compound & symmetry & system & theory & result & experiment \\
\hline
tetragonal Hf1 N4 Ti2 Zr1 & I-4m2 & - & DFT (PBEsol) & stiffness matrix element C33 595.7 GPa; stiffness matrix element C44 139.2 GPa; ν (Hill average) 0.244; longitudinal wave velocity of the polycrystalline aggregate 7.851 km s⁻¹; v_t (polycrystal) 4.567 km s⁻¹; Θ_D (elastic) 687.9 K & - \\
tetragonal Ge4 Ta1 W1 & P4/mmm & - & DFT (PBEsol) & stiffness matrix element C33 374.3 GPa; stiffness matrix element C44 171.3 GPa; Drude ħω_p (rms average over x, y and z) 4.052 eV; intraband plasma frequency ω_p (E ∥ ab) 4.556 eV; intraband plasma frequency ω_p (E ∥ c) 2.785 eV; direction-averaged ρλ 19.23 10⁻¹⁶ Ω m² & - \\
HfSiC2 & P3m1 & -0.8% biaxial strain in the (0001) plane & DFT (PBEsol) & stiffness matrix element C33 254.7 GPa; stiffness matrix element C44 36.27 GPa; E(ε) − E(0) 1.389 meV/atom; mean in-plane stress σ_∥ (positive = tensile) -1.975 GPa; ν (Hill average) 0.349; longitudinal wave velocity of the polycrystalline aggregate 5.868 km s⁻¹ & - \\
hexagonal diamond Si & P63/mmc & - & DFT (PBEsol) & stiffness matrix element C33 211.2 GPa; stiffness matrix element C44 47.07 GPa; ν (Hill average) 0.236; hardness (Vickers, empirical estimate) 9.085 GPa; longitudinal wave velocity of the polycrystalline aggregate 8.651 km s⁻¹; v_t (polycrystal) 5.087 km s⁻¹ & Si (Fd-3m): Vickers hardness 12 GPa, longitudinal speed of sound 9.05 km/s, transverse speed of sound 5420 m/s (average value); Si (cubic, Fd-3m): Poisson's ratio 0.28 \\
tetragonal ordered Mg0.75Zn0.25O & P4/mmm & biaxial ε_∥ = -1.6%, (001) plane & DFT (PBEsol) & stiffness matrix element C33 263.5 GPa; stiffness matrix element C44 124.3 GPa; E(ε) − E(0) 5.297 meV/atom; mean in-plane stress σ_∥ (positive = tensile) -5.464 GPa; ν (Hill average) 0.234; longitudinal wave velocity of the polycrystalline aggregate 8.575 km s⁻¹ & - \\
AlB2-type ZrB2 & - & external pressure of 5 GPa & DFT (PBEsol) & stiffness matrix element C33 482.7 GPa; stiffness matrix element C44 281.8 GPa; ν (Hill average) 0.141; longitudinal wave velocity of the polycrystalline aggregate 9.827 km s⁻¹; v_t (polycrystal) 6.350 km s⁻¹; Θ_D (elastic) 966.4 K & ZrB2 (P6/mmm) at ambient pressure: C44 247.5 GPa (single crystal, 300 K), Poisson's ratio 0.11 (polycrystal), Debye temperature 910 K; ZrB2 (hexagonal, P6/mmm) at ambient pressure: C33 436 GPa \\
hexagonal LiO & P63/mmc & - & DFT (PBEsol) & stiffness matrix element C33 181.3 GPa; stiffness matrix element C44 39.02 GPa; ν (Hill average) 0.222; longitudinal wave velocity of the polycrystalline aggregate 7.941 km s⁻¹; v_t (polycrystal) 4.750 km s⁻¹; Θ_D (elastic) 782.7 K & - \\
rhombohedral Hg1 O2 Sr1 & R-3m & biaxial ε_∥ = -0.75%, (0001) plane & DFT (PBEsol) & stiffness matrix element C33 201.9 GPa; stiffness matrix element C44 4.56 GPa; E(ε) − E(0) 0.674 meV/atom; mean in-plane stress σ_∥ (positive = tensile) -0.650 GPa; ν (Hill average) 0.395 & - \\
rhombohedral Cs1 La1 S2 & R-3m & - & DFT (PBEsol) & stiffness matrix element C33 68.33 GPa; stiffness matrix element C44 21.37 GPa; ν (Hill average) 0.271; longitudinal wave velocity of the polycrystalline aggregate 3.974 km s⁻¹; v_t (polycrystal) 2.227 km s⁻¹; Θ_D (elastic) 233.7 K & - \\
rhombohedral ordered Mg0.5Zn0.5O & R-3m & - & DFT (PBEsol) & stiffness matrix element C33 318.4 GPa; stiffness matrix element C44 69.15 GPa; ν (Hill average) 0.289; longitudinal wave velocity of the polycrystalline aggregate 7.339 km s⁻¹; v_t (polycrystal) 3.995 km s⁻¹; Θ_D (elastic) 625.8 K & - \\
AlB2-type TiB2 & P6/mmm & external pressure of 2.5 GPa & DFT (PBEsol) & stiffness matrix element C33 488.4 GPa; stiffness matrix element C44 284.3 GPa; ν (Hill average) 0.123; longitudinal wave velocity of the polycrystalline aggregate 11.79 km s⁻¹; v_t (polycrystal) 7.733 km s⁻¹; Θ_D (elastic) 1245 K & TiB2 (P6/mmm) at ambient pressure: C33 432 GPa (single crystal, dynamic resonance), C44 262.6 GPa (single crystal, 300 K), Poisson's ratio 0.11 (ceramic, hot pressed), longitudinal speed of sound 10.9 km/s (ceramic, density 4.48 g/cm3), transverse speed of sound 7300 m/s (ceramic, about 1% porous, ultrasonic), Debye temperature 807 K (calorimetric, low temperature, acoustic modes only convention, low-temperature heat capacity) \\
α-WB & I41/amd & - & DFT (PBEsol) & stiffness matrix element C33 607.8 GPa; stiffness matrix element C44 240.2 GPa; ν (Hill average) 0.250; longitudinal wave velocity of the polycrystalline aggregate 6.438 km s⁻¹; v_t (polycrystal) 3.715 km s⁻¹; Θ_D (elastic) 564.8 K & Debye temperature 391 K (calorimetric, low-temperature specific heat) \\